{"compound": "La3Zn3Ge2SbO14", "space_group": "P321", "method": "DFT-r2SCAN", "volume [Å³ per atom]": 14, "lab value": "La3Zn3Ge2SbO14 (C2): volume = 13.53 Å³/atom (diffraction)"}
{"compound": "spinel MnRh2O4", "method": "r2SCAN+U", "volume [Å³ per atom]": 11}